DFT results

crystal & space group & system & functional & atomic volume [Å^3/atom] & observed \\
\hline
Au1 Li2 Sb1 & F-43m, #216 & +0.75% uniaxial deformation along [110] & LDA & 17 & unstrained Au1 Li2 Sb1 (F-43m): volume 16.71 Å³/atom (diffraction) \\
cubic palladium diselenide & - & - & rVV10 & 21 & PdSe2 (Pbca): volume 21.20 Å³/atom (diffraction) \\
Ag1 Hf1 & P4/nmm, #129 & - & SevenNet-l3i5 (machine-learned potential) & 20 & - \\
Co1 Fe4 Se8 & C2/m, #12 & - & PBEsol & 16 & - \\
Hg2 Pb1 Te3 & P-3m1, #164 & 3 GPa & PBEsol & 28 & - \\
Co1 Ni3 Ru3 & Imm2, #44 & - & PBEsol & 12 & - \\
As2 Ga1 Ni7 & I4/mmm, #139 & biaxially strained by +1% in the (001) plane & PBEsol & 12 & - \\
Lu1 Mg5 & P4/mmm, #123 & - & WC & 23 & - \\
Mg1 Ru4 Ti3 & R-3m, #166 & biaxially strained by +1% in the (0001) plane & PET-OMat-S (machine-learned potential) & 15 & - \\
C1 Sb2 Sc4 & I4/mmm, #139 & - & LDA & 20 & - \\
SnS2 & R-3m & - & LDA & 22 & - \\
Cr5Ir & P4/mmm & +1.5% biaxial strain in the (001) plane & MACE-MPA-0 (machine-learned potential) & 13 & - \\
ordered HfTe0.25Se0.75 & C2, #5 & biaxially strained by -1.6% in the (010) plane & r²SCAN & 20 & - \\
Ge4 Ni3 Pt1 Rh4 & P-43m, #215 & 12 GPa & HSE06 & 14 & - \\
C2 Ge1 Hf3 & P63/mmc, #194 & - & BEEF-vdW & 15 & - \\
Cu1 Nb1 O3 & P21/c, #14 & - & MACE-MPA-0 (machine-learned potential) & 12 & Cu1 Nb1 O3 (C2/m): volume 13.54 Å³/atom (diffraction) \\
ordered Cs0.4Na0.2Li0.4Br & P1, #1 & -1.5% uniaxial deformation along [100] & PET-OMAD-S+D3(BJ) (machine-learned potential) & 29 & - \\
CO2 (carbon dioxide) & Pbcn, #60 & 1.5 GPa & CHGNet 0.3.0+D3(BJ) (machine-learned potential) & 13 & CO2 (Pa-3) at ambient pressure: volume 14.82 Å³/atom (150 K, diffraction) \\
Cd1 Na1 Pb1 Sb1 & F-43m, #216 & - & LAK & 31 & - \\
Ag1 Sr5 & P4/mmm, #123 & biaxially strained by -1% in the (100) plane & r²SCAN & 46 & - \\
Au2 Cd1 Si1 Te4 & I-42m, #121 & - & HSE12s & 31 & - \\
ordered In0.5Ga0.5As & R-3m, #166 & - & PBEsol & 21 & - \\
Ga2 In4 La1 Pd1 & P4/mmm, #123 & - & SevenNet-0 (machine-learned potential) & 24 & - \\
Cd1 F6 Mo1 & P63/mmc, #194 & - & PBEsol & 17 & - \\
As4 Ga4 Hg1 S1 & R3m, #160 & biaxially strained by +2.4% in the (10-10) plane & r²SCAN & 24 & - \\
Cd1 Pb2 S5 Sn2 & R-3m, #166 & biaxially strained by +1% in the (0001) plane & r²SCAN & 25 & - \\
NiAs-type magnesium telluride & P63/mmc, #194 & +1% uniaxial deformation along [11-20] & HSE06 & 26 & unstrained MgTe (P63mc): volume 32.42 Å³/atom (diffraction) \\
Bi1 Hf1 Na1 O6 Sr1 & F-43m, #216 & - & AM05 & 14 & - \\
Cs2 S4 Sc1 Y1 & P-3m1, #164 & - & r²SCAN & 28 & - \\
Cu5 V1 & Cmmm, #65 & - & r²SCAN & 12 & - \\
Ti3VC3N & R3m & - & PET-MAD-S 1.6 (machine-learned potential) & 10 & - \\
Mn3Co4Al & Cmmm & Cmmm order with 33% unlike pairs & PBEsol & 11 & - \\